DFT results

Li3MgGe3O8 [R-3m]
functional: r2SCAN
V/N: 9.6 A^3/atom

RbErCdCl$_6$ (rubidium erbium cadmium chloride) [#149]
functional: r2SCAN+rVV10
V/N: 33.4 A^3/atom

Ga$_4$Zr$_3$O$_{12}$ (gallium zirconium oxide) [#12]
functional: r2SCAN
V/N: 12.3 A^3/atom

GeSi$_2$O$_6$ [#19]
functional: r2SCAN
V/N: 14.4 A^3/atom

Li2Ti3Pt2AuAl3 [Imm2]
functional: HSE06
V/N: 15.3 A^3/atom

Al$_6$Si$_6$B$_7$N$_7$Se$_6$ [#143]
functional: r2SCAN+rVV10
V/N: 17.5 A^3/atom

Mn$_2$NiAl$_2$B$_2$ (manganese nickel aluminum boride) [#65]
functional: r2SCAN
V/N: 10.2 A^3/atom

Cs$_6$Rb$_2$HfSnO$_8$ [#7]
functional: r2SCAN
V/N: 25.4 A^3/atom

BaGa$_2$Si$_4$ (barium gallium silicide) [#36]
functional: r2SCAN
V/N: 21.4 A^3/atom

Al$_2$TaN$_3$ (aluminum tantalum nitride) [#156]
functional: r2SCAN
V/N: 10.6 A^3/atom

magnesium nitride [#164]
functional: r2SCAN
V/N: 11.4 A^3/atom

InSnI3 [Pnma]
functional: r2SCAN+rVV10
V/N: 39.3 A^3/atom

Rb$_4$SnO$_4$ (rubidium tin oxide) [#218]
functional: r2SCAN
V/N: 21.8 A^3/atom
lab value: Rb4SnO4 (P-1): volume = 22.45 Å³/atom (293 K, diffraction)

BaTeF [#14]
functional: r2SCAN
V/N: 30.4 A^3/atom

Sc$_5$Zr$_2$AlC$_6$O$_2$ [#139]
functional: r2SCAN
V/N: 12.1 A^3/atom

Dy-Mg-Cd compound DyMg$_4$Cd$_3$ [#166]
functional: r2SCAN
V/N: 22.7 A^3/atom